First-principles data

formula	space group	expt.	method	result
CsPb₂InO₆	Immm	-	r²SCAN+rVV10	elastic shear modulus 20 GPa; E-modulus 52 GPa
Na₂TlLuO₄	P2/m	-	r2SCAN	net magnetization 0.00 μB per atom
ScSn₂NbO₆	R3m	-	r2SCAN	heat of formation -2.45 eV per atom
Cr₃VO₆	R3	-	r²SCAN+U	density 5.12 g/cm³; energy above the lowest-energy combination of other phases 5 meV atom⁻¹
Na₃TeF₇	Cm	-	r²SCAN+rVV10	density 3.57 g/cm³; energy above the lowest-energy combination of other phases 44 meV atom⁻¹; cohesive energy 3.76 eV per atom
Fr₂ZrAs₂	Ibam	-	the RPA on the volume (on PBEsol's orbitals)	RPA equilibrium volume 41.23 A^3/atom
Ba₂AuO₂Br	R-3m	-	DD-r²SCANH with spin-orbit coupling	bandgap difference (lowest direct − fundamental, DD-r2SCANH) 0.00 eV
NaMnFeO₄	Pc	-	r²SCAN+U	calculated Eg^dir 2.67 eV
Cs8Co2S5Cl3	Cm	-	r²SCAN+rVV10	calculated Eg^dir 0.66 eV
TiRh₆B₃	P6₃mc	-	PBEsol	net magnetization 0.00 μB per atom
Li2MnTeSe	I212121	-	HSE06	calculated band gap 2.72 eV
Gd₂Ru₃Ir	P6₃/mmc	-	r2SCAN	maximum on-site magnetic moment 7.15 μ_B; magnetization 1.42 T; absolute DOS spin polarization at EF 12 %
CaAu₂Al₂	P4/nmm	-	r2SCAN	cell volume per atom 20.1 A^3/atom
KFe₄GeO₈	P3	-	r2SCAN	net magnetization 0.64 μB per atom
CuMnO₃	Cmc2₁	-	r2SCAN	maximum on-site magnetic moment 2.46 μ_B; magnetization 0.00 T; energetic preference for ferromagnetism over the lowest-lying alternative ordering -38 meV per magnetic atom
Ta3O7F	Imm2	-	r2SCAN	heat of formation -3.15 eV per atom
AlPO₄	C222	AlPO4 (P3221): volume = 12.88 Å³/atom (298 K, diffraction)	HSE06	cell volume per atom 22.6 A^3/atom
BaPb3	R-3m	formation enthalpy = -42 kcal/mol (298 K)	r2SCAN	heat of formation -0.49 eV per atom
EuAgP	P6₃/mmc	-	r2SCAN	heat of formation -0.90 eV per atom
CoIrBeSi	F-43m	-	r2SCAN	maximum on-site magnetic moment 0.83 μ_B; magnetization 0.00 T; absolute DOS spin polarization at EF 0.0 %; energetic preference for ferromagnetism over the lowest-lying alternative ordering -53 meV per magnetic atom
Ca₂B₂O₅	P-1	-	HSE06	calculated Eg^dir 6.50 eV
CaBi₂Te₂S₂	R-3m	-	rev-vdW-DF2	density 6.22 g/cm³
ScZrVF₉	P2/m	-	r²SCAN+U	heat of formation -3.77 eV per atom
Na₂AgSb	Cmcm	-	PBE	heat of formation -0.37 eV per atom